Computed values

Compound & Symmetry & Case & Method & Remark & Result & experimental value \\
\hline
hexagonal Rb3Sb & P63/mmc & +1.2% biaxial strain in the (0001) plane & PBE0@PBE & - & computed minimum direct band gap 1.368 eV & Rb3Sb (cubic, Li3Bi type, Fm-3m): band gap 1.0 eV (p-type) \\
Ba3HfTi2O9 & Amm2 & - & SevenNet-l3i5+D3(BJ) (machine-learned potential) & - & formation energy -3.28 eV/atom & - \\
In$_2$GaAl$_2$P$_5$ & Cm & - & PET-OMAD-S (machine-learned potential) & - & lowest zone-center optical phonon frequency (negative if imaginary) 59.42 cm-1 & - \\
Ge$_3$Si$_5$ & Pmm2 & - & DFT-PBEsol & - & maximum first-shell Ge–neighbour separation r$_{max}$ 2.411 Å & - \\
α-germanium nitride & - & -0.5% isotropic strain within the (0001) plane & HSE06@PBE & - & computed band gap E$_g$ 4.10 eV & - \\
In$_2$AlGaO$_6$ & Cm & - & MACE-MPA-0 (machine-learned potential) & - & cell volume per atom 12.5 Å3/atom & - \\
magnesium tin nitride & P3m1 & at a pressure of 8 GPa & DFT-HSE06 & - & computed band gap E$_g$ 0.99 eV & MgSnN2 (alloy, Fm-3m) at ambient pressure: band gap 2.3 eV \\
ZrNbMo$_2$ & P2/m & - & PET-MAD-S 1.6 (machine-learned potential) & without LO-TO splitting & highest optical phonon frequency at Γ 235 cm-1 & - \\